Simulation summary

Task: estimate the HSE06 result for Rb2BaSiSe4 (I-42m).
Answer: average volume per atom 36.9 Å³/atom

Task: estimate the r2SCAN+D3(BJ) result for Hf3Sn2Se7Te3 (P3m1).
Answer: average volume per atom 27.3 Å³/atom

Q: What does r2SCAN+rVV10 give for V2MoSe6 (P-6m2)?
A: The average volume per atom is 21.3 Å³/atom.

Task: estimate the PBEsol result for Hf3Zr3CoBi2 (P-62m).
Answer: average volume per atom 21.1 Å³/atom

Q: What does HISS+SOC give for ScPt5Sb (P4/mmm) (uniaxial strain ε = +3.6% along [100])?
A: The average volume per atom is 17.2 Å³/atom.

Q: What does r2SCAN-L give for Ba2PtNiO6 (Fm-3m)?
A: The average volume per atom is 13.1 Å³/atom.

Task: estimate the MACE-MPA-0 (machine-learned potential) result for CrCo (R-3m).
Answer: average volume per atom 10.8 Å³/atom

Q: What does PET-OMat-S (machine-learned potential) give for Pb2YNbO6 (C2/m) (biaxially strained by +2.4% in the (001) plane)?
A: The average volume per atom is 15.1 Å³/atom.

Task: estimate the PET-OMat-S (machine-learned potential) result for MnZn2 (P4/mmm) (remark: not the ground state).
Answer: average volume per atom 17.2 Å³/atom

Task: estimate the PBEsol result for SnCdSe2 (P3m1).
Answer: average volume per atom 31.7 Å³/atom

Task: estimate the SevenNet-0 (machine-learned potential) result for rhombohedral LaFeO3 (R-3c) (+2% uniaxial strain along [11-20]).
Answer: average volume per atom 12.6 Å³/atom
Experimentally, unstrained LaFeO3 (Pnma) has a volume of 12.11 Å³/atom (diffraction).

Q: What does MS2 give for SnSe (Pm-3m)?
A: The average volume per atom is 23.4 Å³/atom.
Experiment gives SnSe (Fm-3m) a volume of 27.27 Å³/atom (diffraction).

Q: What does rMS-RPBEl give for AgPd2Zn (P4/mmm) (optimized from a Cmmm geometry)?
A: The average volume per atom is 15.0 Å³/atom.

Q: What does PET-OMat-S (machine-learned potential) give for Ti2VSn (P42/mmc)?
A: The average volume per atom is 17.1 Å³/atom.

Q: What does OFR2 give for β-MoGe2 (I4/mmm)?
A: The average volume per atom is 14.9 Å³/atom.
In the lab, MoGe2 (Pnma) shows a volume of 15.65 Å³/atom (diffraction).

Q: What does HSE12s give for Rh5Cu2 (Immm) (uniaxial strain ε = -2.4% along [001])?
A: The average volume per atom is 13.0 Å³/atom.